Calculated properties

CuPt-type GaInAs2(11-20) surface, 8.3 Å film by HSE06 → calculated band gap Eg 1.70 eV; vs experiment: bulk Ga0.5In0.5As (alloy, F-43m): band gap 0.81 eV
SnSi3 [P21/m] by r2SCAN → calculated band gap Eg 0.00 eV
ferric bromide [R-3] by LDA → calculated band gap Eg 0.00 eV
monoclinic AlGaO3 [C2/m] by HSE06@PBE → calculated band gap Eg 4.77 eV; vs experiment: AlGaO3 (alloy, R-3c): band gap 6.45 eV (film, XPS energy-loss onset)
BeMgO2 [P3m1] by HSE06@PBE → calculated band gap Eg 6.13 eV
rhombohedral Bi [R-3m], (11-20) surface, 9.2 Å film by LDA → calculated band gap Eg 0.00 eV; vs experiment: bulk Bi (R-3m): smallest direct gap 0.01 eV (0 K, L-point gap of a semimetal, indirect band overlap)
alpha-quartz SiO2 [P3121], (0001) surface, 5.4 Å film by r2SCAN → calculated band gap Eg 4.14 eV; vs experiment: bulk SiO2 (hexagonal, P3121): band gap 8.9 eV (direct)
SnZnSSe [R3m], sheet, 2 layers by HSE06@PBE → calculated band gap Eg 1.81 eV
tetragonal AGS(110) surface, 4.0 Å film by AM05 → calculated band gap Eg 2.79 eV; vs experiment: bulk AgGaS2 (I-42d): band gap 2.62 eV (298 K)
hexagonal gadolinium(III) oxide(0001) surface [P-3m1], 11.5 Å film by LDA → calculated band gap Eg 2.76 eV; vs experiment: bulk Gd2O3 (Ia-3): band gap 5.3 eV (approximate)
rutile hafnium dioxide(001) surface, 4.8 Å film by PBEsol → calculated band gap Eg 2.53 eV; vs experiment: bulk HfO2 (monoclinic, P21/c): band gap 5.7 eV
tungsten digermanide(100) surface [I4/mmm], 5.0 Å film by optB86b-vdW → calculated band gap Eg 0.00 eV
SrSnMoO6 [P312] by PBEsol → calculated band gap Eg 2.01 eV
CuPt-ordered InGaP2(11-20) surface [R3m], 6.0 Å film by HSE06@PBE → calculated band gap Eg 1.09 eV; vs experiment: bulk InGaP2 (CuPt-ordered, R3m): band gap 1.8 eV (298 K, approximate, spontaneously ordered sample)
Hf3GeO8 [C2/m] by PBE0@PBE → calculated band gap Eg 4.95 eV
BaAl2Te4(100) surface [I422], 8.5 Å film by HSE06 → calculated band gap Eg 2.86 eV
Si3GeSn2 [P3m1] by HSE06 → calculated band gap Eg 0.27 eV
AgInCl4 [C2/m], free-standing 2D crystal, 1 layer by HSE06 → calculated band gap Eg 3.51 eV
Pb4SnSeTe4 [R3m], (11-20) surface, 9.1 Å film by LDA → calculated band gap Eg 0.70 eV
ZrSiC2 [R3m], (11-20) surface, 9.9 Å film by LAK → calculated band gap Eg 1.02 eV
antimony(III) bromide [C2/m], free-standing 2D crystal, 2 layers by HSE06 → calculated band gap Eg 3.06 eV
SnPb2GeSe4 [P4/mmm] by HSE03 → calculated band gap Eg 0.00 eV
CdGeO3 [R-3c] by HSE06@PBE → calculated band gap Eg 2.74 eV
lanthanum hexaboride [Pm-3m] by PBE → calculated band gap Eg 0.00 eV
Hf3SiO8(100) surface [Cmmm], 9.9 Å film by PBE → calculated band gap Eg 1.82 eV
sodium orthothioborate [C2/c] by HSE06@PBE → calculated band gap Eg 3.67 eV
YTeF [R-3m] by PBEsol → calculated band gap Eg 0.22 eV
SrCaTi2O6 [Fm-3m] by PBEsol+U → calculated band gap Eg 2.26 eV
BaSrCuO2Br [R3m], (11-20) surface, 8.2 Å film by PBE → calculated band gap Eg 1.54 eV
sudburyite (palladium monoantimonide) [P63/mmc], (11-20) facet, 8.1 Å film by LDA → calculated band gap Eg 0.00 eV; vs experiment: bulk PdSb (B8_1, P63/mmc): band gap 0 eV (a metal, no gap)
TiGe2O6(001) surface [C2], 5.8 Å film by r²SCAN+rVV10 → calculated band gap Eg 2.99 eV
rhombohedral molybdenum(IV) sulfide by HSE06@PBE → calculated band gap Eg 1.38 eV